PBEsol predicts that trigonal EuZn2PAs(11-20) (P3m1) (8.2 Å slab) has a net magnetic moment μ of 1.40 Bohr magnetons per atom. LDA gives orthorhombic CaMgSi(001) (Pnma) (4.1 Å slab) (remark: doubtful: it includes the strain energy of another functional's geometry) a specific surface energy of 0.87 J/m^2. MACE-MPA-0+D3(BJ) (machine-learned potential) gives Zn substituting for Ga in Sc2InGaO6 (R3) (1 in 4) a ΔE_sub of 2.35 eV. HSE06@PBE predicts that a sheet of Mo3SSe5 (Cm) (1 layer) has a computed lowest direct band-gap energy E_dir of 2.127 eV. PBEsol predicts that monoclinic SnIn (C2/m) has a cell length a of 5.834 angstrom, a length of lattice vector b of 3.379 angstrom, a lattice parameter c of 5.631 angstrom, a density of 7.429 g/cm3, an average distance from each atom to its closest neighbor of 3.284 angstrom and a lattice parameter β (conventional cell) of 109.9 deg. HSE06@PBE gives monoclinic AlBN2(010) (Cm) (6.8 Å slab) an electron affinity (EA) of 2.37 eV. SevenNet-0 (machine-learned potential) predicts that SiGe3O8 (Immm) has a volume per atom of 9.3 A^3/atom. PET-OMat-S (machine-learned potential) predicts that a neutral P monovacancy in hexagonal KSnP (P6_3mc) (24-atom supercell, referenced to the pure elements) has a defect formation energy of 1.29 eV. rev-vdW-DF2 predicts that rock-salt SnSe has a volume per atom of 27.2 A^3/atom. Measurements on SnSe (Fm-3m) find a volume of 27.27 Å³/atom (diffraction). SevenNet-0 (machine-learned potential) predicts that orthorhombic NbMo(100) (Cmmm) (8.0 Å slab) has a specific surface energy of 2.76 J/m^2. PBE+D3(BJ) gives a two-dimensional crystal of monoclinic WSSe (Cm) (2 ML) (remark: doubtful) a valence band maximum below the vacuum level of 5.09 eV. BLYP predicts that an Al substitutional on Si in willemite-II Si3N4 (16.7% Al substitution) has a computed widest DOS gap near the Fermi level EF of 3.989 eV and a computed gap between the highest occupied and lowest unoccupied levels of 0.000 eV. As measured, undoped Si3N4 (amorphous) has a band gap of 5.0 eV (approximate value). PBE predicts that a neutral Si vacancy (site 1 of 3) in SnSi2Ge3 (Cm) (36-atom cell) has an average displacement of first-nearest-neighbor atoms away from the defect site of -0.368 angstrom and a largest displacement magnitude among host-lattice atoms of 0.499 angstrom. PBE gives the (010) surface of Ga3AlAs4 (Cm) (7.9 Å film) a computed lowest direct band-gap energy E_dir of 1.767 eV. Measurements on Ga0.75Al0.25As (alloy, F-43m) find a band gap of 1.81 eV (film, 300 K, direct, reflectivity). PBE gives Cd4SeS3 (P-43m) a Voigt–Reuss–Hill shear modulus of 16.42 GPa, a Hill Young's modulus EH of 44.62 GPa, a formation energy referenced to the F-43m phases of CdSe and CdS of 4.562 meV/atom, a polycrystalline Poisson's ratio ν (Hill average) of 0.358, a vL (polycrystal) of 3.945 km s⁻¹ and a transverse wave speed cT in a polycrystalline solid of 1.853 km s⁻¹. r2SCAN+D4 gives a two-dimensional crystal of monoclinic Sb4S3SeTe2 (Pm) (3 ML) (remark: doubtful) an electron affinity (EA) of 4.40 eV. PET-OMat-S (machine-learned potential) predicts that rhombohedral Hf2Ti2NbN5 (R3m) has a single-crystal elastic constant C44 of 173.9 GPa and a polycrystalline Poisson's ratio ν (Hill average) of 0.272. PBE0@PBE predicts that the (0001) surface of alpha-quartz SiO2 (P3221) (5.5 Å film) has a computed lowest direct band-gap energy E_dir of 6.312 eV. In the lab, bulk SiO2 (P42/mnm) shows an optical gap of 8.75 eV (single crystal, 290 K, optical absorption threshold). r²SCAN predicts that monoclinic SnGeSc2Te5 (Cm) (remark: doubtful: it includes the strain energy of another functional's geometry) has a ΔEf of -0.81 eV/atom. HSE06@PBE gives a two-dimensional crystal of rhombohedral In2SeS (R3m) (1L) a computed E_gap of 2.45 eV. PBEsol predicts that neutral Hf on the Ge site in monoclinic HfTiGeSi3 (C2) (simulation box of 36 atoms) has an average displacement of first-nearest-neighbor atoms away from the defect site of 0.057 angstrom and a largest displacement magnitude among host-lattice atoms of 0.150 angstrom. HSE03 gives trigonal NaCrS2(11-20) (P-3m1) (7.0 Å slab) a valence band maximum below the vacuum level of 5.11 eV. PBEsol predicts that orthorhombic AgCuS(100) (Cmcm) (5.8 Å slab) has a valence band maximum below the vacuum level of 5.45 eV. PET-MAD-S 1.6 (machine-learned potential) gives hexagonal Zr3Ru3V2Si (P-6) a ΔEf of -0.43 eV/atom. r²SCAN predicts that a Br substitutional on Se (site 3 of 5) in trigonal Cd3Hg3SSe5 (P3m1) (1 out of 15) has a ΔE_sub of 0.20 eV. r²SCAN predicts that a slab model of the (111) surface of PtFe3 (thickness ~8 Å, Pd replacing the outermost Pt atoms) has an electronic density of states near the Fermi level (within about 0.2 eV) of 1.079 states/eV per atom and a largest atomic spin magnetic moment of 3.132 μB. HSE06@PBE predicts that monoclinic Bi4Sb4S6Te5Se (Pm) has a computed E_gap of 0.93 eV. HSE06@PBE predicts that monoclinic InGaN2 (Cm) has a computed E_gap of 1.32 eV. In the lab, In0.5Ga0.5N (alloy, wurtzite, P63mc) shows a band gap of 1.75 eV (film, 295 K, optical absorption). PBEsol gives BaNCSCl (P21/m) a cell length a of 5.824 angstrom, a length of lattice vector b of 4.590 angstrom, a lattice parameter c of 8.580 angstrom, a density of 3.385 g/cm3, an average distance from each atom to its closest neighbor of 1.993 angstrom and a lattice parameter β (conventional cell) of 99.07 deg. When it is measured, a = 5.886, b = 4.658, c = 8.644 Å (single crystal, single-crystal X-ray diffraction, on the paper's own axes). HSE06@PBE gives a two-dimensional crystal of monoclinic W3S5Te (Cm) (2 ML) a computed E_gap of 1.45 eV. LDA predicts that a neutral Mo monovacancy in trigonal HfMoCN (P3m1) (simulation box of 36 atoms) has an electronic density of states near the Fermi level (within about 0.4 eV) of 0.386 states/eV per atom. r2SCAN+rVV10 gives a neutral Ru vacancy in RuNiAl2 (Fm-3m) (32-atom cell, from the pure elements) a defect formation energy of 0.92 eV.